InGa6As7 [Imm2], Si substituting for As (site 4 of 4), 1 in 14 | r2SCAN meta-GGA | lattice parameter along the a axis: 4.035 angstrom | unit-cell parameter b: 28.42 angstrom | c lattice constant: 5.724 angstrom | average of the 4 shortest interatomic distances from the doping site: 2.397 angstrom | atomic volume change ΔΩ/Ω0: -0.252 %
Ba4P2S [I41/amd], Se substitutional on P, 1 in 8 | r2SCAN meta-GGA | lattice parameter along the a axis: 9.444 angstrom | c lattice constant: 13.36 angstrom | average of the 6 shortest interatomic distances from the doping site: 3.287 angstrom | atomic volume change ΔΩ/Ω0: 0.223 %
GaAl2As3 [P3m1] | DFT (PBEsol) | lattice parameter along the a axis: 4.022 angstrom | c lattice constant: 9.846 angstrom
alpha-Cu3V2O8 [P-1] | DFT (PBEsol) | lattice parameter along the a axis: 5.101 angstrom | unit-cell parameter b: 5.308 angstrom | c lattice constant: 6.546 angstrom; vs observed: a = 5.185, b = 5.345, c = 6.51 Å (triclinic, powder XRD, on the paper's own axes)
ZnBa2 [I4/mmm] | r2SCAN meta-GGA | lattice parameter along the a axis: 4.146 angstrom | c lattice constant: 15.24 angstrom
Al3ZnAu4Sr2 [P-4m2], Ag substitutional on Au (site 2 of 3), 25% Ag | r2SCAN meta-GGA | lattice parameter along the a axis: 4.534 angstrom | c lattice constant: 10.40 angstrom | average of the 4 shortest interatomic distances from the doping site: 2.620 angstrom | atomic volume change ΔΩ/Ω0: 0.331 %
Ag2Au2Mg3 [C2/m], Zn substitutional on Mg (next to 2 Ag, 6 Au and 6 Mg), 1 in 12 | DFT (PBEsol) | lattice parameter along the a axis: 7.913 angstrom | unit-cell parameter b: 4.569 angstrom | c lattice constant: 7.159 angstrom | average of the 14 shortest interatomic distances from the doping site: 2.954 angstrom | atomic volume change ΔΩ/Ω0: -1.025 %
Cu2AgCl4 [P-42m], Hg substitutional on Cu, 1 in 8 | DFT (PBEsol) | lattice parameter along the a axis: 5.264 angstrom | c lattice constant: 5.887 angstrom | average of the 4 shortest interatomic distances from the doping site: 2.516 angstrom | atomic volume change ΔΩ/Ω0: 3.062 %
NbRh4Al5 [P4/mmm] | r2SCAN meta-GGA | lattice parameter along the a axis: 2.959 angstrom | c lattice constant: 15.87 angstrom
Sn2Co2Cu [P2/c], Ni substitutional on Co (11-fold site), 1 in 12 | r2SCAN meta-GGA | lattice parameter along the a axis: 4.085 angstrom | unit-cell parameter b: 7.153 angstrom | c lattice constant: 5.197 angstrom | average of the 11 shortest interatomic distances from the doping site: 2.643 angstrom | atomic volume change ΔΩ/Ω0: 0.217 %
ordered Ta0.75Nb0.25Co2 [P-4m2] | r2SCAN meta-GGA | lattice parameter along the a axis: 4.780 angstrom | c lattice constant: 6.760 angstrom
BiPd3 [Pmma], Mg substitutional on Bi (site 2 of 2), 1 in 8 | r2SCAN meta-GGA | lattice parameter along the a axis: 9.449 angstrom | unit-cell parameter b: 5.800 angstrom | c lattice constant: 4.963 angstrom | average of the 12 shortest interatomic distances from the doping site: 2.833 angstrom | atomic volume change ΔΩ/Ω0: -1.537 %
Mo6CaTe6 [P-6] | r2SCAN meta-GGA | lattice parameter along the a axis: 9.235 angstrom | c lattice constant: 4.589 angstrom
CsSrF3 (cesium strontium fluoride) [P4/mbm] | r2SCAN meta-GGA | lattice parameter along the a axis: 6.691 angstrom | c lattice constant: 4.793 angstrom
orthorhombic indium monosulfide, Pt substitutional on In, 1 in 16 | DFT (PBEsol) | lattice parameter along the a axis: 3.910 angstrom | unit-cell parameter b: 11.22 angstrom | c lattice constant: 3.922 angstrom | average of the 4 shortest interatomic distances from the doping site: 2.413 angstrom | atomic volume change ΔΩ/Ω0: -6.667 %
ZrAgYS4 [Imma], I substitutional on S (next to 1 Ag, 2 Y and 1 Zr), 1 in 16 | r2SCAN meta-GGA | lattice parameter along the a axis: 7.548 angstrom | unit-cell parameter b: 8.033 angstrom | c lattice constant: 11.07 angstrom | average of the 4 shortest interatomic distances from the doping site: 3.080 angstrom | atomic volume change ΔΩ/Ω0: 1.273 %
AlRuZr [P31m], Zn substitutional on Al, 1 in 9 | r2SCAN meta-GGA | lattice parameter along the a axis: 7.291 angstrom | c lattice constant: 3.314 angstrom | average of the 4 shortest interatomic distances from the doping site: 2.667 angstrom | atomic volume change ΔΩ/Ω0: -0.236 %
MoZrGe [Pnma] | r2SCAN meta-GGA | lattice parameter along the a axis: 7.040 angstrom | unit-cell parameter b: 3.569 angstrom | c lattice constant: 8.348 angstrom | mass density: 8.227 g/cm3 | mean nearest-neighbour distance: 2.645 angstrom | mean interatomic distance between zirconium and its 15 nearest neighbouring atoms: 3.144 angstrom
Al5In2As6Sb [R3m] | r2SCAN meta-GGA | lattice parameter along the a axis: 4.138 angstrom | c lattice constant: 71.45 angstrom
hexagonal GaTe [P63/mmc], Ni substituting for Ga, 1 in 16 | r²SCAN+D3(BJ) | lattice parameter along the a axis: 4.071 angstrom | c lattice constant: 16.68 angstrom | average of the 4 shortest interatomic distances from the doping site: 2.417 angstrom | atomic volume change ΔΩ/Ω0: -1.795 %
V2PtTe6, 2D slab | r2SCAN meta-GGA | lattice parameter along the a axis: 3.710 angstrom | unit-cell parameter b: 19.81 angstrom | height difference Δz between the highest and lowest atoms: 3.682 angstrom
Pt4Zr3Si4 [C2/m], Ga substitutional on Si (next to 6 Pt and 3 Zr), 1 in 12 | r2SCAN meta-GGA | lattice parameter along the a axis: 7.920 angstrom | unit-cell parameter b: 13.07 angstrom | c lattice constant: 4.027 angstrom | average of the 9 shortest interatomic distances from the doping site: 2.682 angstrom | atomic volume change ΔΩ/Ω0: 0.474 %
In2Sc3Y2N7 [I4mm], C substitutional on N (next to 1 In and 5 Sc), 7.14% C | r2SCAN meta-GGA | lattice parameter along the a axis: 3.328 angstrom | c lattice constant: 32.60 angstrom | average of the 6 shortest interatomic distances from the doping site: 2.322 angstrom | atomic volume change ΔΩ/Ω0: 0.757 %
AgBaSF [P4/nmm], Br substitutional on S, 1 in 8 | r2SCAN meta-GGA | lattice parameter along the a axis: 4.316 angstrom | c lattice constant: 9.408 angstrom | average of the 4 shortest interatomic distances from the doping site: 3.223 angstrom | atomic volume change ΔΩ/Ω0: 3.828 %